Simulation summary

Experimentally, InF3 (R-3c) has a volume of 15.19 Å³/atom (diffraction). PET-OMat-S (machine-learned potential) gives indium trifluoride [R-3c] an atomic volume of 16.2 A^3/atom.
PET-MAD-S 1.6 (machine-learned potential) predicts that francium sodium lithium selenide (Fr2NaLiSe2) [P-4m2] (uniaxially strained by +1.5% along [100]) has an atomic volume of 32.9 A^3/atom.
PBEsol predicts that intermetallic La4Rh4InPb [C2/m] has an atomic volume of 23.0 A^3/atom.
PBEsol predicts that intermetallic Zr4PdNi [I422] has an atomic volume of 18.6 A^3/atom.
PBEsol gives Cu3NS4 [I-42m] an atomic volume of 15.2 A^3/atom.
optB88-vdW gives intermetallic Ca2Rh3Pt [R-3m] an atomic volume of 18.1 A^3/atom.
PBEsol gives potassium thallium indium chloride (K4TlInCl6) [C2/m] (+1% (010) biaxial strain) an atomic volume of 31.1 A^3/atom.
r2SCAN predicts that PbV2O6 [Pmma] has an atomic volume of 11.9 A^3/atom.
r²SCAN+D3(BJ) gives W3MoS7Te [P3m1] an atomic volume of 18.7 A^3/atom.
r²SCAN0 predicts that magnesium aluminum selenide (Mg3Al2Se6) [R3] has an atomic volume of 26.1 A^3/atom.
r2SCAN gives CsTlIn2ICl3 [Cm] an atomic volume of 36.9 A^3/atom.
PBEsol gives cadmium tin telluride (Cd4SnTe5) [R-3m] an atomic volume of 27.7 A^3/atom.
Stillinger-Weber (force field) gives Hg5S3Se2 [Cm] an atomic volume of 26.3 A^3/atom.
r2SCAN gives iridium platinum nickel silicide (IrPt4Ni3Si4) [Pm] an atomic volume of 13.0 A^3/atom.
In experiments on unstrained TiPt3 (Pm-3m), the volume is 14.80 Å³/atom (diffraction). TPSS predicts that L12 TiPt3 [Pm-3m] (-0.5% uniaxial strain along [001]) has an atomic volume of 15.1 A^3/atom.
optPBE-vdW predicts that PdGeS [Pca21] (+0.75% (010) biaxial strain) has an atomic volume of 18.1 A^3/atom.
PET-MAD-S 1.6 (machine-learned potential) gives intermetallic InTiPt6 [P4/mmm] an atomic volume of 15.7 A^3/atom.
SevenNet-0 (machine-learned potential) predicts that iron palladium antimonide (FePd6Sb) [P4/mmm] (+1.5% (001) biaxial strain) has an atomic volume of 15.8 A^3/atom.
SevenNet-0 (machine-learned potential) predicts that IrPt2AgO6 [R3] has an atomic volume of 11.9 A^3/atom.
r²SCAN+D3(BJ)-ATM predicts that copper bismuth sulfide (CuBiS) [P1] has an atomic volume of 23.3 A^3/atom.
r²SCAN+D3(BJ) gives Hf2NbS3Te3 [P3m1] an atomic volume of 24.9 A^3/atom.
rev-vdW-DF2 gives Pt3SSe3Te2 [Cm] an atomic volume of 21.7 A^3/atom.
As measured, TaRh3 (Pm-3m) has a volume of 14.38 Å³/atom (diffraction). MS2 predicts that L12 TaRh3 has an atomic volume of 14.3 A^3/atom.
Experiment gives unstrained HfO2 (P21/c) a volume of 11.53 Å³/atom (diffraction). r2SCAN predicts that cotunnite HfO2 [Pnma] (-1% uniaxial strain along [010]) has an atomic volume of 9.7 A^3/atom.
PET-OMAD-S (machine-learned potential) gives magnesium tin mercury sulfide (Mg2SnHg2S5) [R3m] (external pressure of 4 GPa) an atomic volume of 18.8 A^3/atom.
PBEsol gives intermetallic TiPt3Al5 [Imm2] (uniaxially strained by +1% along [100]) an atomic volume of 17.4 A^3/atom.
MACE-MPA-0 (machine-learned potential) predicts that strontium iridium oxide (SrIrO3) [Imma] has an atomic volume of 12.7 A^3/atom.
r²SCAN+D3(BJ) predicts that Sb2PTe3 [Cm] (uniaxially strained by +0.5% along [001]) (remark: doubtful: the cells may differ in a second way, such as a distortion that only some of them made, so their differences needn't come from the stated change) has an atomic volume of 30.1 A^3/atom.
r2SCAN gives Ta2Nb2CrN5 [P-6m2] an atomic volume of 10.4 A^3/atom.
PET-OMAD-S (machine-learned potential) gives B2Al4N3As3 [Cm] an atomic volume of 14.9 A^3/atom.
As measured, CO2 (Pa-3) has a volume of 14.82 Å³/atom (150 K, diffraction). SCAN+rVV10 gives carbon dioxide [P42/mnm] (starting from the P41212 structure) an atomic volume of 12.9 A^3/atom.
HSE06 predicts that Ag2CdSiS3Te [Pm] has an atomic volume of 24.7 A^3/atom.